DFT results

## As$_4$Se$_3$ (210) (#62)
r2SCAN+rVV10 results
surface energy: 0.2 J/m2

## CaPdPb (#189)
r²SCAN results
mass density: 8.43 g/cm3
E$_{hull}$ (compound itself excluded from the hull): 6 meV per atom
atomisation energy per atom: 3.69 eV per atom
DOS(E$_F$): 0.48 per eV per atom

## AgCuIn$_2$Sn$_2$S$_8$ (#44)
r2SCAN+rVV10 results
B$_0$: 78 GPa

## Zr$_2$PdAl$_2$ (#127)
r²SCAN results
net magnetic moment μ: 0.0 μB/atom

## PtCuSn$_2$ (#164)
r2SCAN+rVV10 results
atomic volume: 19 Å³/atom

## Ti$_2$CO (001) (#141)
r²SCAN results
E$_{vac}$ − E$_F$: 3.2 eV

## CaSnSe2 (I41/amd)
r²SCAN results
theoretical energy band gap: 0.8 eV

## cubic TiC, dilute S dopant
LDA results
solution energy of S on the C site: -1.55 eV
C-site substitutional solution enthalpy of S at solute saturation: 1.38 eV
change in supercell volume on replacing one carbon atom with sulfur: 8.8 Å3

## BaHoAgS3 (C2/m), neutral S vacancy
HSE06+D3 results
remark: 4f moments left out
net moment change per monovacancy (ΔM$_{vac}$): 0.00 Bohr magnetons

## Lu(SeO$_3$)F (#14)
HSE results
theoretical direct gap E$_g$^dir: 6.14 eV
theoretical electronic band gap E$_g$ with SOC included: 5.92 eV
mass density: 6.72 g/cm3
E$_{hull}$ (compound itself excluded from the hull): 34 meV per atom

## SrBe(AsO4)F (Cc)
HSE results
theoretical direct gap E$_g$^dir: 6.75 eV

## NdCrO$_3$ (#62)
r2SCAN+U results
remark: 4f moments left out
net magnetic moment μ: 0.0 μB/atom

## CaMg$_{28}$FeCr$_2$O$_{32}$ (#69)
HSE results
mass density: 3.78 g/cm3
E$_{hull}$ (compound itself excluded from the hull): 59 meV per atom

## ZrSe$_3$ (#11)
r2SCAN+D4 results
atomic volume: 24 Å³/atom
experimental value: volume = 23.74 Å³/atom (diffraction)

## PdTe$_7$Se$_{32}$ (100) (#1)
r2SCAN+rVV10 results
surface energy: 0.1 J/m2

## Al$_4$Si (#87)
r²SCAN results
E$_f$: 0.1 eV per atom